Simulation summary

tetragonal AlBN₂ in P4̄m2
functional: DFT-HSE06
theoretical band gap E_g: 4.40 eV

Li4Cl3F in Pm-3m
functional: HSE06@PBE
theoretical band gap E_g: 7.30 eV

cubic V₃Ir in Pm3̄n, cell parameters taken from Ti₃Ir
functional: DFT-PBEsol
theoretical band gap E_g: 0.00 eV
experimental value: unstrained V3Ir (A15, Pm-3n): band gap = 0 eV (a metal, no gap)

cubic barium monoselenide in Fm3̄m, cell parameters taken from BaS
functional: B3PW91
theoretical band gap E_g: 3.07 eV
experimental value: unstrained BaSe (Fm-3m): band gap = 3.58 eV

trigonal YAlN₂ in P3m1, under biaxial strain of -1% in the (0001) plane
functional: rSCAN
theoretical band gap E_g: 2.24 eV

rutile SnO2 in P42/mnm, at 4 GPa
functional: HSE06@PBE
theoretical band gap E_g: 2.96 eV
experimental value: SnO2 (P42/mnm): band gap = 3.5 eV (n-type electrode)

wurtzite BeO in P63mc
functional: HSE03
theoretical band gap E_g: 9.25 eV
experimental value: band gap = 10.5 eV (300 K, average over anisotropy)

LiScO2 in I41/amd
functional: DFT-HSE06
theoretical band gap E_g: 5.73 eV

body-centered cubic vanadium metal, under an applied pressure of 6 GPa
functional: DFT (LDA)
theoretical band gap E_g: 0.00 eV
experimental value: V (Im-3m) at ambient pressure: band gap = 0 eV (a metal, no gap)

tetragonal ordered Sc₀.₅In₀.₅N in P4/nmm, superlattice with a 2 + 2 repeat
functional: HSE03
theoretical band gap E_g: 1.31 eV

hexagonal lithium borocarbide in P6₃/mmc, under an applied pressure of 6 GPa
functional: DFT-r2SCAN
theoretical band gap E_g: 1.09 eV

AlB2-type yttrium diboride, under an applied pressure of 6 GPa
functional: BLYP
theoretical band gap E_g: 0.00 eV
experimental value: YB2 (P6/mmm) at ambient pressure: band gap = 0 eV (metallic, no gap)